Formula, Space group, Case, Theory, Remark, Result, lab value
YRu2Si2, "I4/mmm, No. 139", "substitutional Hf impurity at the Y site, sublattice concentration 1/5", PBEsol, -, substitution energy E_sub 0.91 eV, -
2H delafossite GaCuO2(10-10), -, 5.2 Å slab, PBE, -, electron affinity 4.44 eV, -
LaOF, F-43m, -, HSE06@PBE, -, calculated minimum vertical band gap 7.231 eV, -
WNi4, I4/m, "(110) surface, 12.0 Å film", PBEsol, -, mean NN distance 2.470 Å; film thickness (nucleus to nucleus) 11.01 Å; shortest interatomic contact 2.445 Å, -
ZrTiInC, "P-6m2, No. 187", "neutral N at an interstitial site, 32-atom supercell", LAK, -, electronic density of states near the Fermi level (within about 0.4 eV) 0.325 states/eV per atom, -
H2Cd2O2BrCl, "P3m1, No. 156", "substitutional S impurity at the Br site, 25% S substitution", PBEsol, -, a-axis length 3.658 Å; cell parameter along the c axis 10.54 Å; avg. dopant–NN distance (6 neighbors) 2.730 Å; change in cell volume per atom -0.695 %, -
NbSiC2, "P3m1, No. 156", -, PBEsol, -, electronic density of states near the Fermi level (within about 0.4 eV) 0.362 states/eV per atom, -
Ti3Co3SiGe2, "P-6, No. 174", -, r2SCAN, -, electronic density of states near the Fermi level (within about 0.4 eV) 0.613 states/eV per atom; near-E_F spin polarization 3.83 %; max. atomic spin moment m_s 0.668 μB, -
WZ InAs(11-20), -, 8.5 Å slab, LDA, -, IP 5.28 eV, InAs (F-43m): ionisation energy 5.3 eV (photoemission threshold)
CoFe(001), "P2/c, No. 13", 5.7 Å slab, r2SCAN, -, work function 4.26 eV, -
zinc-blende AlSb(110), -, 15.4 Å slab, PBE, -, specific surface energy 0.55 J/m^2, -
SnGe3Si8, "P3m1, No. 156", "neutral Ge vacancy (site 3 of 3), relative to the pure elements, supercell of 36 atoms", MACE-MPA-0 (machine-learned potential), -, defect formation enthalpy ΔH_f 2.69 eV, -
1T-HfS2, P-3m1, -, HSE06@PBE, -, calculated minimum vertical band gap 2.806 eV, -
AlIn2As3, "Cmc21, No. 36", -, PET-OMat-S (machine-learned potential), -, ΔE_mix vs. P3m1 InAs and P3m1 AlAs 2.764 meV per atom, -
ZnSiN2(11-20), "R-3m, No. 166", 8.5 Å slab, PBE, doubtful: it includes the strain energy of another functional's geometry, specific surface energy 1.39 J/m^2, -
hexagonal La2O2S(11-20), "P-3m1, No. 164", 6.1 Å slab, PBE, -, IP 4.00 eV, -
Co2PtAl, "I4/mmm, No. 139", -, PBEsol, -, average volume per atom 12.3 Å³ per atom, -
In2GaAlP4(010), "Cm, No. 8", 6.0 Å slab, r2SCAN, -, specific surface energy 0.87 J/m^2, -
3R-GaSe, -, "two-dimensional crystal, 1L", vdW-DF, doubtful: it includes the strain energy of another functional's geometry, formation energy per atom -0.55 eV per atom, -
CaPd2As2, I4/mmm, -, r2SCAN, -, electronic density of states near the Fermi level (within about 0.2 eV) 0.356 states/eV per atom, -
Ga2Al2SbAs3, "Fmm2, No. 42", -, AM05, -, calculated widest gap in the density of states around E_F 0.735 eV; calculated E_LUMO − E_HOMO 0.735 eV, -
InGaAsBi, R3m, "Zn substituting for In, 1 in 7", PBEsol, -, substitution energy E_sub 0.18 eV, -
alpha-Nb2C, "Pnma, No. 62", -, r2SCAN, -, a-axis length 10.96 Å; b-axis lattice constant 3.094 Å; cell parameter along the c axis 4.975 Å, -
Al2CS(11-20), "R3m, No. 160", 13.8 Å slab, r2SCAN, -, electron affinity 3.64 eV, -
TiW2SSe5, -, two-dimensional crystal, r2SCAN, -, ΔE_mix vs. isostructural 2D Ti3SSe5 and 2D W3SSe5 30.93 meV per atom, -
BaSi(100), "Cmcm, No. 63", 5.0 Å slab, PBE, -, mean NN distance 2.812 Å; film thickness (nucleus to nucleus) 3.366 Å; shortest interatomic contact 2.433 Å, -
RuS2(001), "Pnnm, No. 58", 3.6 Å slab, r2SCAN, -, calculated band gap 0.00 eV, "bulk RuS2 (Pa-3): band gap 1.22 eV (single crystal, optical absorption)"
MnRh, -, "thin (110)-oriented layer, with a thickness of about 8 Å", PBEsol, -, net spin moment 2.00 μB/atom, -
Ga2AlAsSb2, "Cm, No. 8", -, PBE, -, a-axis length 15.91 Å; b-axis lattice constant 4.287 Å; cell parameter along the c axis 10.21 Å, -
NbW3Ti2C6, "C2/m, No. 12", -, PET-OMAD-S (machine-learned potential), -, average volume per atom 10.2 Å³ per atom, -
Fe3Pt, -, "thin (111)-oriented layer, ~11 Å thick, outermost Fe replaced by Ru", PBE, -, work function 5.19 eV, -
cubic InN, -, -, SevenNet-l3i5 (machine-learned potential), -, bulk modulus B 126 GPa, "InN (wurtzite, P63mc): bulk modulus 140 GPa (300 K, adiabatic, derived from measured elastic constants)"